BaTaO2N [Pmc21] by r2SCAN+rVV10 -> bulk modulus K 138 GPa
CuSi2P3 [Imm2, no. 44], no spin by r2SCAN -> bulk modulus K 106 GPa
MgMo2O4 (magnesium molybdenum oxide) [I-4m2, no. 119] by r2SCAN -> bulk modulus K 160 GPa
intermetallic VRh [P4/mmm, no. 123] by r2SCAN -> bulk modulus K 254 GPa
LiMgSc5V2N8 [P2/m, no. 10] by r2SCAN -> bulk modulus K 193 GPa
Ba4CaGd3Y4O15 [Pm, no. 6] by r2SCAN -> bulk modulus K 105 GPa
Bi3O2S2Cl [I4mm, no. 107] by r2SCAN+rVV10 -> bulk modulus K 68 GPa
larnite (Ca2SiO4) by LDA -> bulk modulus K 119 GPa [expt.: bulk modulus 103 GPa (powder)]